First-principles data

PBE+U predicts that KNiZn3F9 (P-6c2) has a lattice parameter a of 7.131 Å and a unit-cell edge length c of 11.34 Å.
r²SCAN predicts that HfZr2TiN4 (Pmm2) (biaxially strained by -1% in the (001) plane) has a lattice parameter a of 3.089 Å, a b of 5.330 Å, a unit-cell edge length c of 5.426 Å, a ρ of 8.639 g/cm3, an avg. NN distance r_NN of 2.213 Å and a minimum first-shell distance around N of 2.189 Å.
PBE predicts that Nb2Se5 (I4/mmm) has a lattice parameter a of 6.833 Å, a unit-cell edge length c of 12.02 Å, a ρ of 3.437 g/cm3, an avg. NN distance r_NN of 2.453 Å, a minimum first-shell distance around Se of 2.404 Å and a longest Se–neighbour distance in the first coordination sphere of 2.489 Å.
PBE gives ErDyMnB2 (Pnma) a lattice parameter a of 6.591 Å, a b of 5.157 Å and a unit-cell edge length c of 10.08 Å.
PBE predicts that TiVO4 (I-4m2) (-2.4% strain applied along the [001] axis) has a lattice parameter a of 3.796 Å, a unit-cell edge length c of 9.347 Å, a ρ of 4.015 g/cm3, an avg. NN distance r_NN of 1.932 Å, a minimum first-shell distance around Ti of 1.939 Å and a longest Ti–neighbour distance in the first coordination sphere of 2.008 Å.
r²SCAN gives AgCu (P4/mmm) (remark: doubtful: the k-mesh, or the interpolation on it, may be too coarse) a lattice parameter a of 2.774 Å and a unit-cell edge length c of 3.754 Å.
PBEsol predicts that RbAuSe (Cmcm) (+3% biaxial strain in the (001) plane) has a lattice parameter a of 6.964 Å, a b of 8.609 Å, a unit-cell edge length c of 6.633 Å, a ρ of 6.036 g/cm3, an avg. NN distance r_NN of 2.785 Å and a minimum first-shell distance around Rb of 3.507 Å. In experiments on RbAuSe (Cmcm), a = 6.782, b = 8.332, c = 6.744 Å (diffraction, on the paper's own axes).
PBE gives Ta2WGe6 (C222) (-1.5% strain applied along the [100] axis) a lattice parameter a of 4.884 Å, a b of 8.687 Å, a unit-cell edge length c of 6.773 Å, a ρ of 11.34 g/cm3, an avg. NN distance r_NN of 2.658 Å and a minimum first-shell distance around W of 2.656 Å.
PBE gives zincblende gallium bismuthide (under 4 GPa pressure) a lattice parameter a of 6.261 Å, a ρ of 7.543 g/cm3, an avg. NN distance r_NN of 2.711 Å, a minimum first-shell distance around Bi of 2.711 Å, a longest Bi–neighbour distance in the first coordination sphere of 2.711 Å and a volume strain ε_V of -8.639 %.
r²SCAN gives ZrTi3N4 (Cmmm) (+3% strain applied along the [100] axis) a lattice parameter a of 6.338 Å, a b of 12.17 Å, a unit-cell edge length c of 4.326 Å, a ρ of 5.789 g/cm3, an avg. NN distance r_NN of 2.143 Å and a minimum first-shell distance around Zr of 2.163 Å.
PBEsol predicts that Nb3Ni2Al7 (Fmmm) has a lattice parameter a of 5.395 Å, a b of 8.206 Å, a unit-cell edge length c of 16.22 Å, a ρ of 5.411 g/cm3 and an avg. NN distance r_NN of 2.657 Å.
PBEsol gives LiTl3Ga3Bi (P4mm) a lattice parameter a of 4.874 Å, a unit-cell edge length c of 7.910 Å, a ρ of 9.175 g/cm3 and an avg. NN distance r_NN of 2.941 Å.
PBE gives MgCdZn2S4 (P3m1) (-2% strain applied along the [0001] axis) a lattice parameter a of 3.996 Å, a unit-cell edge length c of 12.80 Å, a ρ of 3.711 g/cm3, an avg. NN distance r_NN of 2.389 Å, a minimum first-shell distance around Mg of 2.437 Å and a longest Mg–neighbour distance in the first coordination sphere of 2.446 Å.
PBE predicts that NbMoN2 (P3m1) (under 8 GPa pressure) has a lattice parameter a of 3.074 Å, a unit-cell edge length c of 5.985 Å, a ρ of 7.351 g/cm3, an avg. NN distance r_NN of 1.953 Å, a minimum first-shell distance around N of 1.936 Å and a longest N–neighbour distance in the first coordination sphere of 2.067 Å.
PBE gives Mn3SnN (R-3m) (+1% biaxial strain in the (0001) plane) a lattice parameter a of 5.619 Å, a unit-cell edge length c of 7.044 Å, a ρ of 7.696 g/cm3, an avg. NN distance r_NN of 2.164 Å, a minimum first-shell distance around Sn of 2.810 Å and a longest Sn–neighbour distance in the first coordination sphere of 2.854 Å.
r²SCAN gives PZT 50/50 (R3m) (biaxially strained by -0.5% in the (0001) plane) a lattice parameter a of 5.706 Å, a unit-cell edge length c of 14.30 Å, a ρ of 8.026 g/cm3, an avg. NN distance r_NN of 2.051 Å, a minimum first-shell distance around Ti of 1.887 Å and a longest Ti–neighbour distance in the first coordination sphere of 2.078 Å.
PBEsol gives Sn9Si7 (Cmm2) (biaxially strained by +0.8% in the (001) plane) a lattice parameter a of 8.608 Å, a b of 8.610 Å, a unit-cell edge length c of 12.04 Å, a ρ of 4.709 g/cm3, an avg. NN distance r_NN of 2.568 Å and a minimum first-shell distance around Sn of 2.589 Å.
PBEsol gives PtTiN2 (R-3m) (under 15 GPa pressure) a lattice parameter a of 3.116 Å, a unit-cell edge length c of 13.92 Å, a ρ of 11.54 g/cm3, an avg. NN distance r_NN of 2.106 Å and a mean bond length between the Pt site and its 6 nearest neighbours of 2.219 Å.
PBE predicts that Cd4S3Se (R3m) (biaxially strained by +1% in the (0001) plane) has a lattice parameter a of 4.283 Å, a unit-cell edge length c of 82.52 Å, a ρ of 4.750 g/cm3, an avg. NN distance r_NN of 2.586 Å, a minimum first-shell distance around S of 2.568 Å and a longest S–neighbour distance in the first coordination sphere of 2.597 Å.
PBEsol predicts that zinc germanium nitride (R3m) (+1% strain applied along the [0001] axis) has a lattice parameter a of 3.177 Å, a unit-cell edge length c of 15.91 Å, a ρ of 5.946 g/cm3, an avg. NN distance r_NN of 1.875 Å, a longest N–neighbour distance in the first coordination sphere of 2.099 Å and a mean lateral strain ε_lat of -0.200 %.
PBE+U predicts that Rb2Co2Nb4O13 (C2/m) has a lattice parameter a of 16.60 Å, a b of 3.936 Å, a unit-cell edge length c of 9.641 Å and a β angle of the conventional unit cell of 99.40 degrees.
PBE gives a freestanding sheet of WMoO6 (uniaxial strain of -1.2% parallel to the shortest primitive vector) a lattice parameter a of 3.679 Å, a b of 3.863 Å, an avg. NN distance r_NN of 1.782 Å, a vertical distance between the top and bottom atoms of 6.494 Å, a minimum first-shell distance around Mo of 1.679 Å and a longest Mo–neighbour distance in the first coordination sphere of 2.123 Å.
PBEsol predicts that Na3AgS2 (Ibam) (biaxially strained by -0.5% in the (001) plane) has a lattice parameter a of 6.324 Å, a b of 12.38 Å, a unit-cell edge length c of 6.942 Å, a ρ of 2.945 g/cm3, an avg. NN distance r_NN of 2.553 Å and a minimum first-shell distance around S of 2.354 Å. When Na3AgS2 (Ibam) is measured, a = 6.38, b = 12.581, c = 6.896 Å (diffraction, on the paper's own axes).
PBEsol predicts that Ti2SiGeN4O2 (P1) (biaxially strained by +0.5% in the (001) plane) has a lattice parameter a of 5.190 Å, a b of 5.696 Å, a unit-cell edge length c of 5.671 Å, a ρ of 3.175 g/cm3, an avg. NN distance r_NN of 1.757 Å and a minimum first-shell distance around Si of 1.650 Å.
PBE+D3(BJ) gives Sn4S5Se3 (P3m1) (biaxially strained by +2% in the (0001) plane) a lattice parameter a of 3.800 Å, a unit-cell edge length c of 23.18 Å, a ρ of 4.994 g/cm3, an avg. NN distance r_NN of 2.652 Å, a minimum first-shell distance around Se of 2.709 Å and a longest Se–neighbour distance in the first coordination sphere of 2.718 Å.
LDA gives La2Si3O9 (P63/m) a lattice parameter a of 6.657 Å, a unit-cell edge length c of 10.04 Å, a ρ of 4.361 g/cm3 and an avg. NN distance r_NN of 1.723 Å.
PBE gives MnNiP (Pnma) a lattice parameter a of 5.863 Å, a b of 3.434 Å and a unit-cell edge length c of 6.751 Å.
PBE predicts that BaCa2MnAs3 (Pnma) has a lattice parameter a of 13.28 Å, a b of 4.290 Å and a unit-cell edge length c of 13.72 Å.
PBEsol gives Ga5AlP6 (Pm) (biaxially strained by -1.5% in the (001) plane) a lattice parameter a of 6.563 Å, a b of 3.792 Å, a unit-cell edge length c of 9.494 Å, a ρ of 3.946 g/cm3, an avg. NN distance r_NN of 2.334 Å and a minimum first-shell distance around P of 2.332 Å.
PBEsol gives CuCo2BiO4 (C2/m) (under 10 GPa pressure) a lattice parameter a of 12.54 Å, a b of 2.885 Å, a unit-cell edge length c of 4.743 Å, a ρ of 8.871 g/cm3, an avg. NN distance r_NN of 1.937 Å and a minimum first-shell distance around Cu of 2.100 Å.
PBEsol gives RuNbO4 (Cmmm) a lattice parameter a of 6.494 Å, a b of 6.596 Å, a unit-cell edge length c of 3.093 Å, a ρ of 6.465 g/cm3, an avg. NN distance r_NN of 1.997 Å and a minimum first-shell distance around Ru of 1.991 Å.
PBE+U gives Eu2Rh3Zn2Al7 (Cmcm) a lattice parameter a of 13.01 Å, a b of 7.552 Å and a unit-cell edge length c of 10.12 Å.